DFT results

formula, space group, system, experiment, method, volume [A^3/atom]
Ir2CoMn, I4/mmm, -, -, DFT-r2SCAN, 13.3
β-lithium orthovanadate, -, -, volume = 10.65 Å³/atom (diffraction), DFT-r2SCAN, 10.5
HoCCl6, P-31m, -, -, r2SCAN+rVV10, 28.4
Bi3RhCa3, R3c, -, -, DFT-r2SCAN, 28.3
Ge2TeS6, P1, -, -, r2SCAN+rVV10, 28.2
Co2Ni2SeS7, P1, -, -, DFT-r2SCAN, 15.1
K5GeO3N2H3, P-1, -, -, DFT-r2SCAN, 16.0
Al4CrC4, P6_3/mmc, -, -, DFT-r2SCAN, 11.2
NbScSe4, P2/c, -, -, r2SCAN+rVV10, 23.8
AgLiGeO2, P2_1/c, -, -, DFT-r2SCAN, 13.3
cubic ZrO2, Fm-3m, -, volume = 10.99 Å³/atom (diffraction), DFT-r2SCAN, 11.0
V2SrO5, P2_12_12_1, -, -, r2SCAN+U, 12.9
SnCr2TiZrGe, Pmc2_1, -, -, DFT-r2SCAN, 17.9
TiCa3O5, P2_1/c, spin-unpolarized, -, DFT-r2SCAN, 13.2
CrY6Ge, Pmc2_1, -, -, DFT-r2SCAN, 29.3
FeVB2O6, P2_1/c, -, -, r2SCAN+U, 9.0
MgLi2As2, P4/mbm, -, -, r2SCAN+rVV10, 18.8
TaHfPd2Se6, C2/m, -, -, r2SCAN+rVV10, 23.3
SrSc2O2, Cmmm, -, -, DFT-r2SCAN, 20.3
Nb4P3N, P-31m, -, -, r2SCAN+rVV10, 14.7
Pd2TaGe3, Pnma, -, -, DFT-r2SCAN, 16.8
InPd3Si4, P2_1/m, -, -, DFT-r2SCAN, 17.2
ScCu2O2F, Pnna, spin-unpolarized, -, DFT-r2SCAN, 12.6
LaAl2, Imma, -, -, DFT-r2SCAN, 25.7